Simulation summary

- Ag2AsOF5 [Imm2], -1% biaxial strain in the (001) plane: DD-RSH-CAM optical reflectance for 589 nm light 2.948 %, n at 589 nm 1.415, 589 nm extinction coefficient 0.000, n at 193 nm 1.518, 193 nm extinction coefficient 0.003
- Y$_3$ZrRh$_4$ [P4/mmm, #123], +2% biaxial strain parallel to (001): SCAN DOS within ~0.2 eV of E$_F$ 0.572 states/eV per atom
- C$_6$H$_8$B$_2$O$_4$ [P$\bar{1}$, #2]: rVV10 volume per atom 8.9 Å3/atom; vs experimental value: volume 9.30 Å³/atom (293 K, diffraction)
- TaVGe [P-62m]: r²SCAN (remark: doubtful) volume per atom 15.5 Å3/atom